Simulation summary

ordered In0.5Ga0.5As in R-3m
functional: PBE
cell volume per atom: 21.6 Å³/atom

Si8C5Ge3 in Cm, [001] axis strained uniaxially by +2.4%
functional: PBEsol
cell volume per atom: 13.7 Å³/atom

MgGeSi2N4 in I-4
functional: MACE-MPA-0 (machine-learned potential)
cell volume per atom: 11.7 Å³/atom

FeTaS2Se2 in P-6m2
functional: rVV10
cell volume per atom: 19.8 Å³/atom

ordered Cd0.2Zn0.8Se in I-4m2, [001] axis strained uniaxially by -2%
functional: MACE-MPA-0 (machine-learned potential)
cell volume per atom: 24.8 Å³/atom

Ti4W2CN in P-3m1
functional: r2SCAN
cell volume per atom: 13.3 Å³/atom

hcp ruthenium metal, +0.5% isotropic strain within the (0001) plane
functional: optB88-vdW
cell volume per atom: 14.1 Å³/atom
experiment: unstrained Ru (P63/mmc): volume 13.55 Å³/atom (diffraction)

Mg2Zn3O5 in Cm, +1.2% biaxial strain in the (001) plane
functional: PBEsol
cell volume per atom: 11.9 Å³/atom

PbMg4S5 in I4/mmm
functional: PET-MAD-S 1.6 (machine-learned potential)
cell volume per atom: 19.9 Å³/atom

SnO2 (stannic oxide) in P3221
functional: SevenNet-0 (machine-learned potential)
cell volume per atom: 17.7 Å³/atom
experiment: SnO2 (P42/mnm): volume 11.91 Å³/atom (diffraction)

L12 Fe3Pd in Pm-3m, P = 3 GPa, initial structure Pm-3m
functional: MEAM (force field)
cell volume per atom: 12.5 Å³/atom
experiment: Fe3Pd (Pm-3m) at ambient pressure: volume 13.91 Å³/atom (diffraction)

NbNi in R-3m
functional: PET-OMat-S (machine-learned potential)
cell volume per atom: 14.9 Å³/atom